* HfCu<sub>2</sub> in P6/mmm, biaxial ε<sub>∥</sub> = +2.25%, (0001) plane: HSEsol (remark: without LO-TO splitting) top zone-centre optical mode 211 cm⁻¹
* FeSi-type RuSi, -0.5% strain applied along the [110] axis: vdW-DF3-opt2 computed minimum direct energy gap 0.329 eV; vs expt.: unstrained RuSi (P213): band gap 0.31 eV (activated resistivity)
* Ti<sub>2</sub>PtPd in P4/mmm: HSE06 computed band-gap energy 0.0 eV
* MnPt<sub>5</sub> in Cmmm: LDA near-Fermi-level density of states (DOS, window half-width ≈ 0.2 eV) 1.148 states/eV per atom, spin polarization near E<sub>F</sub> 24.26 %, largest local spin magnetic moment μ<sub>spin</sub> 3.576 μ_B
* KBa2SbO in P4/mmm: MACE-MPA-0 (machine-learned potential) (remark: without LO-TO splitting) top zone-centre optical mode 255 cm⁻¹
* trigonal BiGaWO₆ in P312: HLE17 CBM effective mass 0.87 mₑ
* antiperovskite Mn4N in Pm-3m, +1.5% uniaxial strain along [001], other dimensions held: r2SCAN near-Fermi-level density of states (DOS, window half-width ≈ 0.2 eV) 0.843 states/eV per atom, spin polarization near E<sub>F</sub> -66.14 %, largest local spin magnetic moment μ<sub>spin</sub> 3.980 μ_B, energy relative to the unstrained structure 1.539 meV atom⁻¹, stress along the uniaxial loading direction (positive for tension) 2.423 GPa; vs expt.: unstrained Mn4N (perovskite type, Pm-3m): ordered moment 0.9 μB (for Mn, Mn(f) site, antiparallel to Mn(e))
* Al<sub>2</sub>CO in I-42d: PBEsol ΔE<sub>f</sub> -1.3 eV atom⁻¹